DFT results

When La3Au3Bi4 (space group I-43d) is calculated with HSE06, the ΔEf is -0.96 eV/atom.
When Sc2PdAu3 (space group P4mm) is calculated with r2SCAN, the modulus of rigidity (G) is 50 GPa and the tensile modulus is 132 GPa.
We ran HSE06+D3 on mercury indium sulfide (space group R-3m) and found that its magnetic moment is 0.00 μB/atom.
When Zr2RhIr3Zn2 (space group Pn-3m) is calculated with r2SCAN, the theoretical density is 13.23 g cm⁻³, the formation energy ΔEcp relative to the most competing phases is 2 meV/atom, the cohesion energy is 5.89 eV/atom and the DOS(EF) is 0.10 per eV per atom.
When SmHfZr4GeNbO16 (space group P1) is calculated with r2SCAN, the modulus of rigidity (G) is 59 GPa and the tensile modulus is 159 GPa.
We ran PBEsol on ZrMoC2 (space group R-3m) and found that its volume per atom is 11.2 Å^3/atom.
We ran r2SCAN, Reuss's bound at 300 K on PdPo (space group P6_3/mmc) and found that its Reuss bulk modulus KR at 300 K (r2SCAN) is 90.6 GPa.
When rutile-type zirconia (temperature: 300) is calculated with r2SCAN, the LTC in the direction of easiest heat flow at 300 K from the phonon Boltzmann equation at the r2SCAN level is 23.38 W m-1 K-1, the κL (avg., isotopically pure, 300 K, r2SCAN-BTE) is 18.84 W m-1 K-1, the 4ph scattering rate Γ_4ph normalised by the total rate for heat-carrying modes at 300 K (BTE with r2SCAN force constants) is 6.1 %, the phonon mean free path at 50% cumulative lattice thermal conductivity at 300 K (BTE, r2SCAN) is 32.5 nm, the lattice thermal conductivity along the a axis at 300 K from the Boltzmann transport equation with r2SCAN is 16.15 W m-1 K-1 and the κ_lat,b (300 K, BTE, r2SCAN) is 16.15 W m-1 K-1. In experiments on ZrO2 (cubic, Fm-3m), the thermal conductivity is 2.09 W/(m K) (ceramic, approximate).
We ran HSE06 on CdS2 (space group P6_3/mmc) and found that its calculated band gap Eg is 1.01 eV.
We ran r2SCAN+U, with HSE06's ε∞ on NaCa2GdFe4Ti8O24 (space group Pmm2) and found that its highest zone-centre phonon wavenumber with the longitudinal-optical (LO) correction is 803 cm^-1 and its greatest of the three principal refractive indices is 2.44.
We ran a learned potential, on a structure that the potential relaxed and DFT didn't on gallium (space group Pnnm) and found that its mean atomic volume of the structure optimised with a machine-learned potential and not with DFT is 19.56 Å^3/atom, its energy of formation ΔEf from a machine-learned interatomic potential at the geometry optimized with that potential rather than DFT is 0.070 eV/atom and its MLIP energy above competing phases (MLIP-relaxed structure, no DFT relaxation) is 70 meV/atom. When Ga (Cmcm) is measured, the volume is 18.63 Å³/atom (220 K, diffraction).
We ran r2SCAN+D4 on Hg2Se (space group Cmcm) and found that its volume per atom is 27.7 Å^3/atom.
When the (103) surface of Ta3C (space group Immm) is calculated with r2SCAN+rVV10, the vacuum work function is 4.13 eV.
We ran PBEsol on the (0001) surface of Cs2Ag3 (space group P-3m1) and found that its vacuum work function is 2.03 eV.
We ran r2SCAN on In3Ga (space group P4/mmm) and found that its magnetic moment is 0.00 μB/atom.
When C15 UMn2 is calculated with r2SCAN, the spectral bandwidth of optical hyperbolicity is 0.00 eV, the C* (CIE L*C*h) is 3, the lightness L* is 82, the CIE a* is 2, the yellowness (b*) is 2 and the minimum plasma energy over polarizations is 3.04 eV.
We ran r2SCAN with independent particles and HSE06's gap, at 589 nm on TlLaMo2O8 (space group I-4) and found that its birefringence Δn at 589 nm for a photon energy below the direct gap is 0.079 and its sub-direct-gap refractive index n(589 nm) is 2.28.
When α-germanium selenide (space group Pnma) is calculated with r2SCAN, the theoretical density is 5.08 g cm⁻³, the formation energy ΔEcp relative to the most competing phases is 36 meV/atom and the cohesion energy is 3.41 eV/atom. When it is measured, the density is 5.56 g/cm³ (orthorhombic) and the cohesive energy is 642 kJ/mol (heats of formation).
When Ac2Ti2O7 (space group Imma) is calculated with r2SCAN, the theoretical density is 7.39 g cm⁻³, the formation energy ΔEcp relative to the most competing phases is 146 meV/atom and the cohesion energy is 6.79 eV/atom.
We ran r2SCAN with the gap of HSE06, with independent particles on Ge2As2S7 (space group P2_1/c) and found that its film k at 193 nm is 1.43 and its Re(ñ) of the film at 193 nm is 2.46.
We ran r2SCAN on ZnGa3 (space group Cm) and found that its modulus of rigidity (G) is 29 GPa and its tensile modulus is 76 GPa.
We ran r2SCAN on Mn3Ni2Zn (space group C2/m) and found that its magnetic moment is 0.00 μB/atom.
When HgSn2As2 (space group Pnnm) is calculated with r2SCANh, the calculated band gap Eg is 0.29 eV.
We ran HSE06 on RbLaCu4O8 (space group Pban) and found that its calculated band gap Eg is 2.26 eV.